{"formula": "2MC-Sb5O7I", "xc": "RPBE", "remark": "it relaxed far from the starting structure", "lattice parameter a [angstrom]": 7.373, "length of lattice vector b [angstrom]": 15.167, "c-axis length [angstrom]": 14.425, "lattice angle β [deg]": 122.50}
{"formula": "Ba2B10O17", "sg": "P-1", "xc": "BLYP", "remark": "it relaxed far from the starting structure", "lattice parameter a [angstrom]": 6.866, "length of lattice vector b [angstrom]": 10.316, "c-axis length [angstrom]": 10.410, "angle between the b and c axes [deg]": 74.84, "lattice angle β [deg]": 82.35, "angle between the a and b axes [deg]": 71.66}
{"formula": "vanadium hemicarbide", "sg": "Pbcn", "xc": "MS2", "lattice parameter a [angstrom]": 4.502, "length of lattice vector b [angstrom]": 5.735, "c-axis length [angstrom]": 4.988, "experimental value": "a = 4.57, b = 5.742, c = 5.026 Å (diffraction, on the paper's own axes)"}
{"formula": "CePt2", "sg": "Fd-3m", "xc": "DFT (LDA)", "lattice parameter a [angstrom]": 7.596, "experimental value": "a = 7.73 Å (polycrystal, X-ray diffraction)"}
{"formula": "Yb2Ni12P7", "sg": "P-6", "xc": "DFT-PBEsol", "lattice parameter a [angstrom]": 8.944, "c-axis length [angstrom]": 3.600, "experimental value": "a = 9.051, c = 3.658 Å (diffraction)"}
{"formula": "α-MoSi2", "sg": "I4/mmm", "xc": "DFT (r2SCAN)", "lattice parameter a [angstrom]": 3.202, "c-axis length [angstrom]": 7.819, "experimental value": "a = 3.2, c = 7.8 Å (tetragonal)"}
{"formula": "rocksalt potassium fluoride", "xc": "r2SCAN-L", "lattice parameter a [angstrom]": 5.309, "experimental value": "a = 5.33 Å (sodium chloride structure, 298 K)"}
{"formula": "cubic rubidium tetrahydridoborate", "sg": "F-43m", "xc": "vdW-DF2", "lattice parameter a [angstrom]": 6.996}
{"formula": "Ti5Ge3", "sg": "P6_3/mcm", "xc": "DFT-PBEsol", "lattice parameter a [angstrom]": 7.499, "c-axis length [angstrom]": 5.146, "experimental value": "a = 7.556, c = 5.223 Å (polycrystal, powder XRD)"}
{"formula": "RbCuZrSe3", "sg": "Cmcm", "xc": "DFT (LDA)", "lattice parameter a [angstrom]": 3.814, "length of lattice vector b [angstrom]": 14.800, "c-axis length [angstrom]": 9.984, "experimental value": "a = 3.895 Å (single crystal, 293 K, single-crystal X-ray diffraction, on the paper's own axes)"}
{"formula": "filled skutterudite LaFe4Sb12", "xc": "DFT (LDA)", "lattice parameter a [angstrom]": 8.981, "experimental value": "a = 9.139 Å (filled skutterudite)"}
{"formula": "cubic scandium(III) nitride", "xc": "LAK", "lattice parameter a [angstrom]": 4.528, "experimental value": "a = 4.502 Å (rocksalt)"}